TiS3 (P21/m), +1.8% shear strain between [100] and [010] by LC-ωPBE -> calculated electronic band gap 5.80 eV; vs lab value: unstrained TiS3 (P21/m): band gap = 0.9 eV (77 K, photocurrent spectroscopy)
Rb2CaMgSb2 (P-4m2), ε_[001] = +0.5%, uniaxial by vdW-DF3-opt2 -> calculated electronic band gap 1.06 eV
Pd4Ni4Si3Ge (I4mm) by DFT-r2SCAN -> calculated electronic band gap 0.00 eV
ZrCo2P2 (P-3m1) by HSEsol -> calculated electronic band gap 0.00 eV
C7F5N (Pc) by GW (G0W0@r²SCAN) -> calculated electronic band gap 6.86 eV
In2CuSn (Fm-3m), pressure: 4 GPa by rSCAN -> calculated electronic band gap 0.00 eV
C10H12N2O8S2 (P-1), pressure: 1.5 GPa by r²SCANh -> calculated electronic band gap 4.81 eV
Cd2Hg2STe3 (P3m1) by TM -> calculated electronic band gap 0.00 eV
chalcopyrite AgAlS2 (I-42d), +1% biaxial strain in the (100) plane by B1WC -> calculated electronic band gap 2.99 eV; vs lab value: unstrained AgAlS2 (I-42d): band gap = 3.19 eV (single crystal, 300 K, thermoreflectance)
Cr7Pb (I4/mmm) by DFT-PBEsol (remark: doubtful) -> calculated electronic band gap 0.00 eV
TaNi7 (Fm-3m) by DFT-PBEsol -> calculated electronic band gap 0.00 eV
Ag2HgSnSTe3 (Cm), (010) in-plane biaxial strain of -1.6% by DFT-HSE06 -> calculated electronic band gap 0.44 eV
Ag7Cu (P4/mmm) by HSE12s -> calculated electronic band gap 0.00 eV
Pd8Ag3 (C2/m), at the lattice parameters of Pd8Cu3 by DFT-PBEsol -> calculated electronic band gap 0.00 eV
MnAgCuAl (F-43m), (001) in-plane biaxial strain of +1% by DFT-PBEsol -> calculated electronic band gap 0.00 eV
InGa6N7 (R3m), -0.5% uniaxial strain along [1-100] by DFT-r2SCAN -> calculated electronic band gap 1.04 eV
C4H10Cl2N6O4Zn (P21/c), pressure: 4 GPa by DD-RSH-CAM -> calculated electronic band gap 8.33 eV
kotulskite (PdTe), strained +3.38% in shear between [1-100] and [0001] by vdW-DF2 -> calculated electronic band gap 0.00 eV; vs lab value: unstrained PdTe (P63/mmc): band gap = 0 eV (a metal, no gap)
Ta8In (I4/mmm) by DFT-HSE06 -> calculated electronic band gap 0.00 eV
WNi (Pmma) by WC -> calculated electronic band gap 0.00 eV
Ga4BP5 (R3m), pressure: 6 GPa by DFT-HSE06 -> calculated electronic band gap 1.53 eV
InGa2Al3Sb6 (R3) by DFT-HSE06 -> calculated electronic band gap 0.95 eV
SnGe2O4 (Pmc21) by DFT-HSE06 -> calculated electronic band gap 2.31 eV
MgPt6Ga (P4/mmm) by TASK -> calculated electronic band gap 0.00 eV